## Sn3O4 [P21/c]
HSE06 hybrid DFT results
calculated energy band gap: 2.8 eV
measured: Sn3O4 (P21/c): band gap = 2.61 eV (nanostructure, diffuse reflectance)

## lead phosphide (PbP) [P-3m1]
HSE06+D3(BJ) results
calculated energy band gap: 0.0 eV

## potassium yttrium cobalt oxide (K2YCoO4) [Pm]
LC-ωPBE results
calculated energy band gap: 9.2 eV

## sodium yttrium silver selenide (NaY2AgSe4) [P2/m]
r2SCAN meta-GGA results
calculated energy band gap: 2.0 eV